Calculated properties

Within rVV10, NiCdCl4 (C2/m) (ε_[010] = +2.4%, uniaxial) is found to have a mean atomic volume of 22.7 Å^3/atom.

InTe (Fm-3m) (-1.2% biaxial strain in the (001) plane) was studied in GGA-PBEsol, where its mean atomic volume equals 28.8 Å^3/atom. In experiments on unstrained InTe (Fm-3m), the volume is 29.22 Å³/atom (diffraction).

ordered Sc1.5Ga0.5YN3 (R3) was studied in GGA-PBEsol, where its mean atomic volume equals 14.1 Å^3/atom.

AlLiAs2O7 (C2) was studied in PET-OMat-S (machine-learned potential), where its mean atomic volume equals 11.3 Å^3/atom.

Within SevenNet-0 (machine-learned potential), MnNbZr (Imma) (ε_[001] = -1.6%, uniaxial) (remark: doubtful: it relaxed to a cell whose proportions differ from the given one's by over 8%) is found to have a mean atomic volume of 17.2 Å^3/atom.

Within Tersoff (force field), SiGe (P3m1) is found to have a mean atomic volume of 21.3 Å^3/atom.

A15 AuZr3 ((110) in-plane biaxial strain of +2%) was studied in EAM (force field), where its mean atomic volume equals 23.2 Å^3/atom. When unstrained AuZr3 (Pm-3n) is measured, the volume is 20.64 Å³/atom (diffraction).

PbSi4C7 (P-6) was studied in DFT-LDA, where its mean atomic volume equals 13.3 Å^3/atom.